Simulation summary

At the vdW-DF3-opt2 level, AlIn2P3 [P6322] (remark: doubtful: the cell and its end members may not have kept one structure) shows an energy of mixing from AlP and InP in the P63/mmc structure of 69.19 meV/atom.

According to DFT-PBEsol, Pb7HgTe8 [Pmmm] (remark: without LO-TO splitting) has a highest zone-center phonon of 119 cm-1.

At the DFT (LDA) level, TaMoAs2 [Imm2] (+2% (100) biaxial strain) shows a density of states within about 0.2 eV of the Fermi level of 0.384 states/eV per atom, a mean Fermi velocity of 4.493 10⁵ m/s, an energy relative to the unstrained cell of 12.32 meV/atom and a mean in-plane stress, positive in tension of 6.033 GPa.

At the DFT-r2SCAN level, RbLiZrF6 [P312] (remark: without LO-TO splitting) shows a highest zone-center phonon of 576 cm-1.

According to r2SCAN+D3(BJ), wurtzite-derived Zn2PN3 (uniaxially strained by +2% along [100]) has a mean electronic relative permittivity of 5.035 and a long-wavelength refractive index (mean over directions) of 2.244.

At the HISS level, CaMg2La [Fm-3m] shows a density of states within about 0.2 eV of the Fermi level of 0.722 states/eV per atom and a mean Fermi velocity of 4.416 10⁵ m/s.

At the DFT-r2SCAN level, CsLiI2 [Immm] shows a lattice constant a of 4.748 Å, a lattice constant b of 8.332 Å, a lattice constant c of 17.44 Å, a density of 3.789 g/cm³, a mean distance to the nearest neighbour of 3.051 Å and a mean distance from Cs to its 16 nearest neighbours of 4.389 Å.

According to PET-OMat-S (machine-learned potential), OsGa3 [P42/mnm] (+1.2% (001) biaxial strain) has an energy relative to the unstrained cell of 3.079 meV/atom and a mean in-plane stress, positive in tension of 2.201 GPa.

According to AM05, FeSnSi [I4/mmm] has a magnetic moment of 0.10 μB/atom.

When AgAlS2 (I-42d) is measured, the band gap is 3.13 eV (single crystal, room-temperature gap). According to GLLB-SC, AgAlS2 [P3m1] has a theoretical smallest direct gap of 3.208 eV.

At the N12 level, MoAlSi [P3212] shows a formation energy of -0.56 eV/atom.

At the DFT-PBEsol level, AgCuCdPbSe4 [I-4] shows a bulk modulus of 55 GPa.

According to DFT-r2SCAN, Ta4CN3 [Pmm2] has a formation energy of -1.10 eV/atom.

At the TASK level, BiGa3Te6 [R3m] shows a density of states within about 0.2 eV of the Fermi level of 0.232 states/eV per atom.

At the HSE12s level, Sn3SiO8 [P-4m2] (at 2.5 GPa) shows a theoretical band gap of 3.60 eV.

According to optB88-vdW, Ba2RuTlO6 [Fm-3m] (remark: not the ground state) has a lowest optical phonon at the zone centre (negative if imaginary) of -141.2 cm⁻¹.

At the DFT-HSE06 level, Cr6PdPtN2 [Fm-3m] shows a theoretical band gap of 0.00 eV.

At the DFT-r2SCAN level, Ti6CSb [R-3] shows a resistivity at 300 K of 65.9 μΩ cm.

At the B1WC level, MgBe2As2 [P-3m1] shows a theoretical band gap of 1.18 eV.

At the DFT (LDA) level, La2Ga2O2Se3S [Pmc21] (remark: doubtful: it includes the strain energy of another functional's geometry) shows a formation energy of -1.93 eV/atom.

According to DFT-HSE06, MgZn4Se5 [I-4m2] (remark: without LO-TO splitting) has a highest zone-center phonon of 336 cm-1.

At the B3PW91 level, B2AsN [P-4m2] shows a theoretical smallest direct gap of 1.235 eV.

According to r2SCAN+rVV10+SOC, Ta3Mn3Ir3Al2Tl [Imm2] (-2.25% (001) biaxial strain) has a theoretical band gap of 0.24 eV.

At the OFR2 level, B2 VRu [Pm-3m] shows a density of states within about 0.2 eV of the Fermi level of 1.598 states/eV per atom and a mean Fermi velocity of 3.022 10⁵ m/s.

According to r2SCAN+rVV10, NiAgCu2 [I-4m2] has a density of states within about 0.2 eV of the Fermi level of 0.451 states/eV per atom, a mean Fermi velocity of 5.986 10⁵ m/s, a Drude plasma energy (mean over directions) of 6.153 eV, a Drude plasma energy (in the basal plane) of 6.050 eV, a Drude plasma energy (along c) of 6.356 eV and a resistivity times mean free path, ρλ (mean over directions) of 8.566 10⁻¹⁶ Ω m².

According to MS-B86bl, CdSiN2 [I-42d] has a theoretical band gap of 2.00 eV.

When WO3 (P21/c) is measured, the volume is 13.24 Å³/atom (diffraction). According to PET-OMAD-S (machine-learned potential), WO3 [Pbcm] has a volume of 13.9 Å³/atom.

According to MS0, ZrTe2 [P21/m] has a volume of 29.3 Å³/atom.

At the DFT-r2SCAN level, CaMgIn2 [Fm-3m] shows a volume of 25.2 Å³/atom.

According to DFT-r2SCAN, LaNi2P2 [I4/mmm] (on the lattice of ZrNi2P2) has a lowest optical phonon at the zone centre (negative if imaginary) of 179.7 cm⁻¹.

According to DFT-HSE06, ScSi2 [P6/mmm] (in the YSi2 lattice) has a theoretical band gap of 0.00 eV.

According to vdW-DF2, Mg3MoN4 [Pmn21] has a volume of 13.7 Å³/atom.